TPSS gives ZrRuBr6 in P31m (keeping the ZrRuI6 lattice) a calculated minimum direct band gap of 1.535 eV.

DFT (LDA) gives Pb4CdSTe4 in R-3m a calculated minimum direct band gap of 0.512 eV.

evGW0@r2SCAN predicts that MgSc2SnN4 in I-42m has a calculated minimum direct band gap of 3.884 eV.

DFT-PBEsol predicts that rock-salt YN in Fm-3m (remark: doubtful: the gap is so narrow that the bands may be crossed or inverted) has a calculated minimum direct band gap of 0.449 eV. Measurements on it find a smallest direct gap of 1.45 eV (powder, optical absorption edge).